Simulation summary

According to PBE, Cu3Au-type Ni₃In has an average volume per atom of 13.1 A^3/atom.
According to PET-MAD-S 1.6+D3(BJ) (machine-learned potential), PbGeC₂ (P3m1) has an average volume per atom of 15.0 A^3/atom.
At the PET-OMat-S (machine-learned potential) level, Nb2WO8 (Cmmm) shows an average volume per atom of 12.4 A^3/atom.
According to PBEsol, ZrPtSi₂ (Pmn2₁) has an average volume per atom of 15.5 A^3/atom.
According to PET-OMAD-S (machine-learned potential), IrRhPd₂ (C2/m) has an average volume per atom of 14.1 A^3/atom.
According to PET-OMAD-S+D3(BJ) (machine-learned potential), BeBrCl (Ima2) has an average volume per atom of 22.8 A^3/atom.
At the MACE-MPA-0 (machine-learned potential) level, hexagonal Na3P (P63/mmc) shows an average volume per atom of 23.5 A^3/atom. Experimentally, Na3P (P63/mmc) has a volume of 23.32 Å³/atom (165 K, diffraction).
According to MACE-MPA-0+D3(BJ) (machine-learned potential), Ag2O3 (Fdd2) has an average volume per atom of 12.8 A^3/atom. In experiments on it, the volume is 12.36 Å³/atom (diffraction).
According to MACE-MPA-0 (machine-learned potential), Cs₂KScH₆ (Fm3̄m) has an average volume per atom of 20.4 A^3/atom.
According to PBEsol, SnGeSi₁₀ (Pm) has an average volume per atom of 21.3 A^3/atom.
According to PBE, SiGeO₄ (P6₃mc) has an average volume per atom of 19.2 A^3/atom.
At the PBEsol level, ScGa₂YN₄ (P4̄2m) shows an average volume per atom of 13.6 A^3/atom.
According to SevenNet-l3i5+D3(BJ) (machine-learned potential), Hf₃ZrS₈ (C2/m) has an average volume per atom of 21.8 A^3/atom.
According to SevenNet-l3i5 (machine-learned potential), Ti₂CN (C2/m) has an average volume per atom of 9.9 A^3/atom.
According to vdW-DF2, Ca2ZnCdO4 (P-42m) has an average volume per atom of 16.9 A^3/atom.
At the MACE-MPA-0 (machine-learned potential) level, 4H-germanium (P6₃/mmc) shows an average volume per atom of 23.5 A^3/atom. In experiments on Ge (Fd-3m), the volume is 22.63 Å³/atom (diffraction).